First-principles data

ordered LaScGe0.5Si0.5 (I4mm)
functional: DFT-PBEsol
V/N: 25 Å³ per atom

wurtzite InN, +1% biaxial strain in the (0001) plane
functional: GFN1-xTB (tight binding)
total energy per atom referenced to zero strain: 1.425 meV atom⁻¹
mean biaxial stress (tension positive): 1.294 GPa

ordered WS1.25Se0.75 (Pm), +1% biaxial strain in the (001) plane
functional: PBE+D3(BJ)
V/N: 19 Å³ per atom

CdMnO2 (C2/m), +1.6% uniaxial strain along [100]
functional: PBE+U
V/N: 12 Å³ per atom

ordered Ca3Sn0.5Ge0.5O (P4/mmm), -1.2% biaxial strain in the (001) plane
functional: DFT (LDA)
total energy per atom referenced to zero strain: 2.676 meV atom⁻¹
mean biaxial stress (tension positive): -1.857 GPa

CuInSSe (Pmm2), -0.75% uniaxial strain along [100]
functional: MACE-MPA-0 (machine-learned potential)
total energy per atom referenced to zero strain: 0.253 meV atom⁻¹
uniaxial normal stress (compression negative): -0.460 GPa

Ge3Sn3N8 (R-3m), +1% biaxial strain in the (11-20) plane
functional: DFT-PBEsol
electron effective mass m*: 0.13 m₀

Fe2CoNi2 (I4mm)
functional: PET-OMat-S (machine-learned potential)
E_form: 0.0 eV per atom

CaTi2SnO6 (Fm-3m)
functional: MS2
computed direct gap E_g,dir: 1.694 eV

Nb2O5 (Pmm2)
functional: DFT (LDA)
electron effective mass m*: 0.54 m₀
measured: Nb2O5 (α): electron mass = 4 m_e (oxygen-deficient, n-type, Seebeck effect)

NbW3Se8 (Imm2)
functional: PBE+D3(BJ)
lattice parameter a: 3.317 Å
b-axis lattice constant: 25.32 Å
unit-cell parameter c: 5.745 Å
volumetric mass density: 8.782 g cm⁻³
avg. NN distance r_NN: 2.542 Å
shortest Se nearest-neighbour distance: 2.532 Å

ordered Ga0.5Al0.5Bi (P3m1), -4.5% uniaxial strain along [0001]
functional: DFT-PBEsol
D(E) averaged from about 0.2 eV below to about 0.2 eV above E_F: 0.069 states/eV per atom
total energy per atom referenced to zero strain: 16.16 meV atom⁻¹
uniaxial normal stress (compression negative): -3.609 GPa

Y2AlBN4 (Cm)
functional: rev-vdW-DF2
remark: doubtful: it includes the strain energy of another functional's geometry
E_form: -1.2 eV per atom

ordered W0.5Mo0.5SSe (P-6m2)
functional: PBEsol+D3(BJ)-ATM
computed energy gap: 0.6 eV
measured: W0.5Mo0.5SSe (alloy, P63/mmc): optical gap = 1.74 eV (nanostructure, UV-Vis absorbance)

alpha-quartz-type CO2
functional: DFT-PBEsol
computed energy gap: 6.1 eV

rhombohedral BaTiO3 (R3m), +3% biaxial strain in the (0001) plane
functional: LDA+SOC
computed energy gap: 2.6 eV
measured: BaTiO3 (perovskite): band gap = 3.2 eV (approximate, undoped)

MoSe2, sheet, +1.5% biaxial strain in its plane
functional: MS2
computed energy gap: 1.4 eV

InGaAlP3 (Imm2)
functional: HSE06@PBE
computed energy gap: 2.1 eV

CsCl-type AuCd, +1% biaxial strain in the (110) plane, other dimensions held
functional: revPBE
D(E) averaged from about 0.2 eV below to about 0.2 eV above E_F: 0.250 states/eV per atom
average Fermi velocity: 15.09 10⁵ m/s

ordered Hf0.5Ti0.5B (Pmc21), -3% biaxial strain in the (001) plane
functional: DFT-PBEsol
V/N: 11 Å³ per atom

HfZrSeS3O2, 2D sheet
functional: DFT-PBEsol
electron effective mass m*: 0.83 m₀

Ba2TiSnO6 (P4/mmm), -1.2% uniaxial strain along [001]
functional: LDA+U
total energy per atom referenced to zero strain: 1.634 meV atom⁻¹
uniaxial normal stress (compression negative): -3.478 GPa

MgSc6HfO12 (C2), -1.5% biaxial strain in the (001) plane
functional: DFT-PBE
longest Mg–neighbour distance in the first coordination sphere: 2.394 Å
out-of-plane strain ε_⊥ for the (001) orientation: 2.085 %

InGa2Sb2As (Imm2)
functional: DFT-PBEsol
B_0: 53 GPa